At the DFT-PBEsol level, Ba4Zr3SnO12 (space group P4/mmm) (-1% biaxial strain in the (001) plane) shows an average volume per atom of 14.3 A^3/atom.

According to PBE+rVV10L, rock-salt InN has an average volume per atom of 12.9 A^3/atom. As measured, InN (P63mc) has a volume of 15.39 Å³/atom (diffraction).

At the MACE-MPA-0 (machine-learned potential) level, YFeNi4Se8 (space group F-43m, no. 216) shows an average volume per atom of 20.8 A^3/atom.

According to GFN1-xTB (tight binding), rock-salt GaAs has an average volume per atom of 19.7 A^3/atom. As measured, GaAs (F-43m) has a volume of 22.59 Å³/atom (diffraction).

According to DFT-PBEsol, In4Al2N4AsP (space group Cm) (+1% uniaxial strain along [010]) has an average volume per atom of 17.2 A^3/atom.

According to DFT-PBEsol, ordered Cd0.5Zn0.5Se (space group P3m1, no. 156) (uniaxial strain ε = -2% along [1-100]) has an average volume per atom of 25.1 A^3/atom.

At the DFT-PBE level, HfMoO5 (space group Pm, no. 6) shows an average volume per atom of 13.9 A^3/atom.

According to PBE+D3(BJ), anti-Ruddlesden-Popper Ca4Sb2O (space group I4/mmm) (-0.8% biaxial strain in the (001) plane) has an average volume per atom of 24.7 A^3/atom. In the lab, unstrained Ca4Sb2O (I4/mmm) shows a volume of 25.53 Å³/atom (diffraction).